Simulation summary

formula	space group	system	expt.	method	remark	result
As3 Bi1 Ga7 N3	R3m, #160	-	-	MACE-MPA-0 (machine-learned potential)	-	bulk modulus 39 GPa
delta-VN	-	at the lattice parameters of VO	VN (Fm-3m): C44 133 GPa (film, line-focus acoustic microscopy); VN (cubic, Fm-3m): C11 537 GPa (epitaxial single-crystal film on MgO(001), 2.6 um thick, SAW velocity directional variation), C12 121 GPa (epitaxial single-crystal film on MgO(001), 1.2 um thick, SAW velocity directional variation); unstrained VN (NaCl type, Fm-3m): shear modulus 142 GPa, Young's modulus 357 GPa	GGA-PBEsol	-	density of states within about 0.2 eV of the Fermi level 0.841 states/eV per atom; shear modulus (Hill average) 159.3 GPa; Young's modulus (Hill average) 404.1 GPa; elastic constant C11 573.5 GPa; elastic constant C12 149.7 GPa; elastic constant C44 131.4 GPa
Ag1 Au4 In1	P-6m2, #187	-	-	MACE-MPA-0 (machine-learned potential)	without LO-TO splitting	top optical phonon 139 cm⁻¹
hexagonal La2O3	P-3m1	-0.8% biaxial strain in the (0001) plane	-	GGA-PBEsol	-	lowest optical phonon at the zone centre (negative if imaginary) 103.7 cm⁻¹